Simulation summary

[DD-r²SCANH with spin-orbit coupling] Li2Ta4O11 (lithium tantalum oxide) (space group R-3c): calculated band gap = 5.68 eV
[DFT-HSE06] F10O2Sn3Sr (space group C2/m): calculated band gap = 5.42 eV
[HSEsol] α-Bi2O3 (space group P21/c): calculated band gap = 3.35 eV [measured: band gap 2.8 eV (approximate)]
[DFT-r2SCAN] Ca5Ge3O11 (space group P-1): calculated band gap = 4.12 eV
[HSE06+D3] ordered Sb2Te1.5Se1.5 (space group Cm): calculated band gap = 0.18 eV [measured: Sb2Te1.5Se1.5 (alloy): optical gap 0.09 eV (optical properties)]
[DD-RSH-CAM with spin-orbit coupling] Ca2Ge (space group Fm-3m): calculated band gap = 1.05 eV
[DFT-HSE06] 3R-AlCuO2: calculated band gap = 3.48 eV
[DD-RSH-CAM with spin-orbit coupling] Cu2MgIn2S5 (copper magnesium indium sulfide) (space group Cm): calculated band gap = 1.88 eV
[DFT-HSE06] HoAlO3 (space group Pnma) (remark: 4f levels left out): calculated band gap = 7.63 eV
[DD-r²SCANH with spin-orbit coupling] Li2S4SiSn (space group I-42m): calculated band gap = 2.60 eV
[DFT-r2SCAN] ordered Ba0.5Ca0.5Cd2 (space group P6/mmm): calculated band gap = 0.00 eV
[r²SCAN+rVV10] Ga2BiAs (gallium bismuth arsenide) (space group P-4m2): calculated band gap = 0.00 eV
[DFT-r2SCAN] V3SiC (space group Cmcm): calculated band gap = 0.00 eV
[DFT-HSE06] CdClS2Sb (space group Pnma): calculated band gap = 2.45 eV
[DFT-r2SCAN] MnNi3Ga (space group Cmmm): calculated band gap = 0.00 eV
[GW (G0W0 from r²SCAN)] Au2S3 (space group Fdd2), start: r²SCAN: calculated band gap = 2.04 eV
[r²SCAN+rVV10] AsGe2La6Te3 (space group C2/m): calculated band gap = 0.00 eV
[DFT-r2SCAN] Gd3Pd4 (space group R-3): calculated band gap = 0.00 eV
[DFT-HSE06] PbIn2O5 (lead indium oxide) (space group Pnma): calculated band gap = 1.25 eV
[G0W0 with spin-orbit coupling] Na3O4Sb (space group P2/c): calculated band gap = 5.25 eV
[DFT-r2SCAN] TiAl3C3 (space group P63/mmc): calculated band gap = 0.00 eV
[G0W0 with spin-orbit coupling] Rb2PdTe2 (rubidium palladium telluride) (space group Immm): calculated band gap = 1.52 eV
[DFT-r2SCAN] CaVF5 (calcium vanadium fluoride) (space group C2/c): calculated band gap = 1.19 eV
[evGW0] chalcopyrite As2MgSi: calculated band gap = 2.14 eV [measured: band gap 1.83 eV]